DFT results

| Compound | Symmetry | System | Method | Remark | Result | experiment |
|---|---|---|---|---|---|---|
| Br2 Mo1 P2 W1 | P6̄m2, no. 187 | - | LDA | - | density of states within about 0.2 eV of the Fermi level 0.892 states/eV per atom | - |
| Hf2Si | R-3m | - | rev-vdW-DF2 | - | density of states within about 0.2 eV of the Fermi level 0.405 states/eV per atom; mean Fermi velocity 3.171 10⁵ m/s | - |
| L11 PtCo | R-3m | - | LDA | - | density of states within about 0.2 eV of the Fermi level 1.057 states/eV per atom; mean Fermi velocity 3.990 10⁵ m/s; spin polarisation near the Fermi level -62.42 %; largest spin moment on one atom 1.817 μB | PtCo (P4/mmm): ordered moment = 1.7 μB (powder, for Co, neutron diffraction) |
| copper monoxide | P4$_2$/mmc | +0.5% equibiaxial strain in (001) | revPBE | - | density of states within about 0.2 eV of the Fermi level 0.567 states/eV per atom; mean Fermi velocity 2.909 10⁵ m/s; energy relative to the unstrained cell 0.216 meV/atom; mean in-plane stress, positive in tension 0.887 GPa | - |
| In$_2$AlAsBi$_2$ | P3m1 | 2 GPa | PBEsol | - | density of states within about 0.2 eV of the Fermi level 0.071 states/eV per atom | - |
| hafnium monosilicide | P6$_3$/mmc | - | SCAN | doubtful | density of states within about 0.2 eV of the Fermi level 0.257 states/eV per atom; mean Fermi velocity 5.262 10⁵ m/s | - |
| HfTa2Ge6 | C222 | - | optB88-vdW | - | density of states within about 0.2 eV of the Fermi level 0.263 states/eV per atom | - |
| ZrHf$_2$CN$_2$ | I4/mmm | -1.6% equibiaxial strain in (001) | WC | - | density of states within about 0.2 eV of the Fermi level 0.237 states/eV per atom | - |
| TiZr$_2$HfSi$_4$ | Pmm2 | 6 GPa | WC | - | density of states within about 0.2 eV of the Fermi level 0.407 states/eV per atom | - |
| CdSnSeTe | P4/mmm | - | vdW-DF-cx | - | density of states within about 0.2 eV of the Fermi level 0.212 states/eV per atom; mean Fermi velocity 6.798 10⁵ m/s | - |
| rock-salt hafnium(IV) carbide | - | - | vdW-DF-cx | - | density of states within about 0.2 eV of the Fermi level 0.142 states/eV per atom | - |
| VHfSe$_2$Te$_2$ | - | freestanding sheet | PBEsol | - | density of states within about 0.2 eV of the Fermi level 0.500 states/eV per atom; spin polarisation near the Fermi level 62.44 %; largest spin moment on one atom 1.374 μB | - |
| Al$_2$RuMo$_5$ | P-4m2 | -1.6% equibiaxial strain in (110) | PBEsol | doubtful | density of states within about 0.2 eV of the Fermi level 0.579 states/eV per atom | - |
| ZnTiSn | P63/mmc | - | PBE | - | density of states within about 0.2 eV of the Fermi level 0.795 states/eV per atom; spin polarisation near the Fermi level 32.36 %; largest spin moment on one atom 0.545 μB | - |
| BiSbAs$_2$Cl$_2$ | P-6m2 | - | LDA | - | density of states within about 0.2 eV of the Fermi level 0.537 states/eV per atom | - |
| PtPd$_2$Co | Cm | fixed CoPd$_2$Ni cell | PBE | - | density of states within about 0.2 eV of the Fermi level 1.051 states/eV per atom; mean Fermi velocity 3.138 10⁵ m/s; spin polarisation near the Fermi level -48.26 %; largest spin moment on one atom 2.000 μB | - |
| PbSnPBi | R3m | - | PBE | - | density of states within about 0.2 eV of the Fermi level 0.413 states/eV per atom | - |
| Mn2Ir3Ni3 | P4mm | - | LDA | - | density of states within about 0.2 eV of the Fermi level 0.943 states/eV per atom; spin polarisation near the Fermi level 19.08 %; largest spin moment on one atom 2.563 μB | - |
| ZnPbTe$_2$ | R-3m | - | PBE | - | density of states within about 0.2 eV of the Fermi level 0.173 states/eV per atom; mean Fermi velocity 5.547 10⁵ m/s | - |
| titanium diboride | P6/mmm | fixed HfB$_2$ cell | PBE | - | density of states within about 0.2 eV of the Fermi level 0.155 states/eV per atom; mean Fermi velocity 4.266 10⁵ m/s; Drude plasma energy (mean over directions) 3.355 eV; Drude plasma energy (in the basal plane) 3.400 eV; Drude plasma energy (along c) 3.262 eV; resistivity times mean free path, ρλ (mean over directions) 24.73 10⁻¹⁶ Ω m² | - |
| Si$_2$AlMo$_2$N$_5$ | R3m | - | PBE | - | density of states within about 0.2 eV of the Fermi level 0.208 states/eV per atom | - |
| FeIrMn$_6$N$_2$ | Fm-3m | +2.4% biaxial strain parallel to (001), zero out-of-plane strain | PBE | doubtful | density of states within about 0.2 eV of the Fermi level 0.984 states/eV per atom; spin polarisation near the Fermi level 15.13 %; largest spin moment on one atom 2.589 μB; energy relative to the unstrained cell -59.35 meV/atom; mean in-plane stress, positive in tension 1.022 GPa | - |
| ordered Hf$_{0.5}$Zr$_{0.5}$C | P4/mmm | - | LAK | - | density of states within about 0.2 eV of the Fermi level 0.101 states/eV per atom | - |
| L10 FeNi | P4/mmm | uniaxially strained by +1.5% along [001] | LDA | - | density of states within about 0.2 eV of the Fermi level 0.703 states/eV per atom; mean Fermi velocity 4.117 10⁵ m/s; spin polarisation near the Fermi level -31.54 %; largest spin moment on one atom 2.545 μB | unstrained Fe0.5Ni0.5 (alloy, Fm-3m): ordered moment = 2.6 μB (for Fe, neutron diffraction and magnetometry) |
| Mo$_2$Ni | Fm-3m | - | WC | - | density of states within about 0.2 eV of the Fermi level 1.256 states/eV per atom; mean Fermi velocity 3.616 10⁵ m/s | - |
| Nb$_3$TaC$_2$N$_2$ | Pmm2 | +1% equibiaxial strain in (001) | r2SCAN | - | density of states within about 0.2 eV of the Fermi level 0.539 states/eV per atom; energy relative to the unstrained cell 4.819 meV/atom; mean in-plane stress, positive in tension 6.942 GPa | - |
| Ni$_3$PtSi$_4$ | Pm | +1.5% biaxial strain parallel to (001), zero out-of-plane strain | PBE | - | density of states within about 0.2 eV of the Fermi level 0.290 states/eV per atom; energy relative to the unstrained cell 6.980 meV/atom; mean in-plane stress, positive in tension 5.471 GPa | - |
| BiSnCuIn | P3m1 | - | LAK | - | density of states within about 0.2 eV of the Fermi level 0.488 states/eV per atom | - |
| TaNbRu6 | P4/mmm | +1.2% shear strain between [001] and [110] | TPSS | - | density of states within about 0.2 eV of the Fermi level 1.148 states/eV per atom | - |
| CoPS3 | C2/m | - | optB88-vdW | - | density of states within about 0.2 eV of the Fermi level 0.343 states/eV per atom; spin polarisation near the Fermi level 86.60 %; largest spin moment on one atom 0.824 μB | ordered moment = 3.36 μB (monoclinic layered, single crystal, for Co, 4 K, single-crystal neutron diffraction) |
| hexagonal tungsten monocarbide | P-6m2 | -4.5% equibiaxial strain in (0001) | r2SCAN | - | density of states within about 0.2 eV of the Fermi level 0.146 states/eV per atom | - |
| Mo$_5$Ta$_3$ | Pmmm | - | MS2 | - | density of states within about 0.2 eV of the Fermi level 0.536 states/eV per atom | - |